First-principles data

rev-vdW-DF2 predicts that orthorhombic LaInO3 [Pnma] has a formation energy of -2.67 eV/atom.

PET-OMATPES (a learned potential that was trained on r²SCAN), at its own relaxed structure and not DFT's gives D022 VPt3 [I4/mmm] a formation energy of -0.52 eV/atom. Experiment gives it a formation enthalpy of -110 kJ/mol, or -0.284 eV/atom (direct synthesis calorimetry at 1473 K).

BEEF-vdW gives chalcopyrite LiInTe2 [I-42d] a volume per atom of 34.9 A^3/atom.

HSEsol predicts that B3 AlP has an ε_inf of 7.31. When AlP (F-43m) is measured, the electronic permittivity is 7.54.